DFT results

## orthorhombic CoFe (space group Cmmm)
MEAM (force field) results
V/N: 11.4 Å³ per atom
experimental value: CoFe (Pm-3m): volume = 11.66 Å³/atom (diffraction)

## monoclinic SnGe<sub>3</sub>O<sub>8</sub> (space group P2), under uniaxial strain of -1% in the [001] direction
r2SCAN meta-GGA results
strain energy: 1.154 meV atom⁻¹
uniaxial stress (tension positive): -3.488 GPa